DFT results

With r2SCAN, we obtain for CaN8 (Im-3m) a pressure coefficient of the highest zone-center phonon frequency of 9.09 cm⁻¹ per GPa, a Grüneisen parameter γ of the highest Γ-point mode of 0.13, a pressure coefficient of the highest-frequency Raman mode of 9.09 cm⁻¹ per GPa, a lowest mode Grüneisen parameter among Γ-point phonons above 50 cm⁻¹ of -1.97, a bulk modulus from hydrostatic compression of 32 GPa and an ω_max(Γ) without LO-TO splitting of 2229 cm^-1.

With r2SCAN, we obtain for CuZn2GaS4 (Pmn21) a pressure coefficient of the highest zone-center phonon frequency of 6.30 cm⁻¹ per GPa, a Grüneisen parameter γ of the highest Γ-point mode of 1.41, a pressure coefficient of the highest-frequency Raman mode of 6.30 cm⁻¹ per GPa, a lowest mode Grüneisen parameter among Γ-point phonons above 50 cm⁻¹ of -1.00, a bulk modulus from hydrostatic compression of 81 GPa and an ω_max(Γ) without LO-TO splitting of 363 cm^-1.

With r2SCAN, we obtain for LiScAs2O7 (C2) a pressure coefficient of the highest zone-center phonon frequency of 6.26 cm⁻¹ per GPa, a Grüneisen parameter γ of the highest Γ-point mode of 0.63, a pressure coefficient of the highest-frequency Raman-active mode of 6.26 cm⁻¹ per GPa, a lowest mode Grüneisen parameter among Γ-point phonons above 50 cm⁻¹ of -1.70, a bulk modulus from hydrostatic compression of 94 GPa and an ω_max(Γ) without LO-TO splitting of 935 cm^-1.

With r2SCAN, we obtain for CdBeF4 (I41/a) a pressure coefficient of the highest zone-center phonon frequency of 6.29 cm⁻¹ per GPa, a Grüneisen parameter γ of the highest Γ-point mode of 0.91, a pressure coefficient of the highest-frequency Raman mode of 6.29 cm⁻¹ per GPa, a lowest mode Grüneisen parameter among Γ-point phonons above 50 cm⁻¹ of 0.34, a bulk modulus from hydrostatic compression of 112 GPa and an ω_max(Γ) without LO-TO splitting of 772 cm^-1.

Calculations on CsAlS2 (C2/c) with r2SCAN yield a pressure coefficient of the highest zone-center phonon frequency of 8.81 cm⁻¹ per GPa, a Grüneisen parameter γ of the highest Γ-point mode of 0.26, a pressure coefficient of the highest-frequency Raman mode of 8.81 cm⁻¹ per GPa, a lowest mode Grüneisen parameter among Γ-point phonons above 50 cm⁻¹ of 0.15 and a bulk modulus from hydrostatic compression of 16 GPa.

With r2SCAN, we obtain for Ho2ZnTiO6 (P21/m) a pressure coefficient of the highest zone-center phonon frequency of 5.00 cm⁻¹ per GPa, a Grüneisen parameter γ of the highest Γ-point mode of 1.32, a pressure coefficient of the highest-frequency Raman mode of 5.00 cm⁻¹ per GPa, a lowest mode Grüneisen parameter among Γ-point phonons above 50 cm⁻¹ of 0.82, a bulk modulus from hydrostatic compression of 190 GPa and an ω_max(Γ) without LO-TO splitting of 720 cm^-1.

With r2SCAN, we obtain for Li2Be2AsP (P4/nmm) a pressure coefficient of the highest zone-center phonon frequency of 6.97 cm⁻¹ per GPa, a Grüneisen parameter γ of the highest Γ-point mode of 0.67, a pressure coefficient of the highest-frequency Raman mode of 9.62 cm⁻¹ per GPa, a lowest mode Grüneisen parameter among Γ-point phonons above 50 cm⁻¹ of 0.62, a bulk modulus from hydrostatic compression of 60 GPa and an ω_max(Γ) without LO-TO splitting of 620 cm^-1.

Calculations on Ra2IF3 (P-3m1) with r2SCAN yield a pressure coefficient of the highest zone-center phonon frequency of 8.80 cm⁻¹ per GPa, a Grüneisen parameter γ of the highest Γ-point mode of 1.25, a pressure coefficient of the highest-frequency Raman mode of 9.79 cm⁻¹ per GPa, a lowest mode Grüneisen parameter among Γ-point phonons above 50 cm⁻¹ of -0.10, a bulk modulus from hydrostatic compression of 38 GPa and an ω_max(Γ) without LO-TO splitting of 265 cm^-1.

Calculations on ScNbGaC (P-6m2) with r2SCAN yield a pressure coefficient of the highest zone-center phonon frequency of 4.28 cm⁻¹ per GPa, a Grüneisen parameter γ of the highest Γ-point mode of 0.98, a pressure coefficient of the highest-frequency Raman mode of 4.28 cm⁻¹ per GPa, a lowest mode Grüneisen parameter among Γ-point phonons above 50 cm⁻¹ of 0.96, a bulk modulus from hydrostatic compression of 139 GPa and an ω_max(Γ) without LO-TO splitting of 604 cm^-1.

Calculations on GeSi2O6 (C2) with r2SCAN yield a pressure coefficient of the highest zone-center phonon frequency of -3.63 cm⁻¹ per GPa, a Grüneisen parameter γ of the highest Γ-point mode of -0.13, a pressure coefficient of the highest-frequency Raman mode of -3.63 cm⁻¹ per GPa, a lowest mode Grüneisen parameter among Γ-point phonons above 50 cm⁻¹ of -0.20, a bulk modulus from hydrostatic compression of 41 GPa and an ω_max(Γ) without LO-TO splitting of 1120 cm^-1.

Calculations on Ce2SbON (P42/mmc) with r2SCAN yield a pressure coefficient of the highest zone-center phonon frequency of 4.87 cm⁻¹ per GPa, a Grüneisen parameter γ of the highest Γ-point mode of 0.75, a pressure coefficient of the highest-frequency Raman mode of 4.87 cm⁻¹ per GPa, a lowest mode Grüneisen parameter among Γ-point phonons above 50 cm⁻¹ of 0.75, a bulk modulus from hydrostatic compression of 79 GPa and an ω_max(Γ) without LO-TO splitting of 517 cm^-1.

With r2SCAN, we obtain for CdGeO3 (R-3c) a pressure coefficient of the highest zone-center phonon frequency of 6.65 cm⁻¹ per GPa, a Grüneisen parameter γ of the highest Γ-point mode of 1.86, a pressure coefficient of the highest-frequency Raman-active mode of 2.87 cm⁻¹ per GPa, a lowest mode Grüneisen parameter among Γ-point phonons above 50 cm⁻¹ of 0.51, a bulk modulus from hydrostatic compression of 213 GPa and an ω_max(Γ) without LO-TO splitting of 761 cm^-1.

With r2SCAN, we obtain for Hf2ZrGeO8 (I-42m) a pressure coefficient of the highest zone-center phonon frequency of 3.20 cm⁻¹ per GPa, a Grüneisen parameter γ of the highest Γ-point mode of 0.92, a pressure coefficient of the highest-frequency Raman mode of 3.20 cm⁻¹ per GPa, a lowest mode Grüneisen parameter among Γ-point phonons above 50 cm⁻¹ of 0.40, a bulk modulus from hydrostatic compression of 222 GPa and an ω_max(Γ) without LO-TO splitting of 768 cm^-1.

Calculations on alpha-PbO2-type magnesium difluoride with r2SCAN yield a pressure coefficient of the highest zone-center phonon frequency of 6.68 cm⁻¹ per GPa, a Grüneisen parameter γ of the highest Γ-point mode of 1.29, a pressure coefficient of the highest-frequency Raman-active mode of 6.68 cm⁻¹ per GPa, a lowest mode Grüneisen parameter among Γ-point phonons above 50 cm⁻¹ of -0.82, a bulk modulus from hydrostatic compression of 101 GPa and an ω_max(Γ) without LO-TO splitting of 525 cm^-1. In experiments on MgF2 (rutile, P42/mnm), the highest zone-centre phonon is 511.2 cm⁻¹ (single crystal, 300 K, Raman spectroscopy).

Calculations on VSi2 (vanadium disilicide) (Fddd) with r2SCAN yield a pressure coefficient of the highest zone-center phonon frequency of 3.51 cm⁻¹ per GPa, a Grüneisen parameter γ of the highest Γ-point mode of 1.31, a pressure coefficient of the highest-frequency Raman mode of 3.51 cm⁻¹ per GPa, a lowest mode Grüneisen parameter among Γ-point phonons above 50 cm⁻¹ of 0.86, a bulk modulus from hydrostatic compression of 180 GPa and an ω_max(Γ) without LO-TO splitting of 482 cm^-1.

With r2SCAN, we obtain for AcZnPO (P4/nmm) a pressure coefficient of the highest zone-center phonon frequency of 3.91 cm⁻¹ per GPa, a Grüneisen parameter γ of the highest Γ-point mode of 0.64, a pressure coefficient of the highest-frequency Raman mode of 4.92 cm⁻¹ per GPa, a lowest mode Grüneisen parameter among Γ-point phonons above 50 cm⁻¹ of 0.64, a bulk modulus from hydrostatic compression of 74 GPa and an ω_max(Γ) without LO-TO splitting of 450 cm^-1.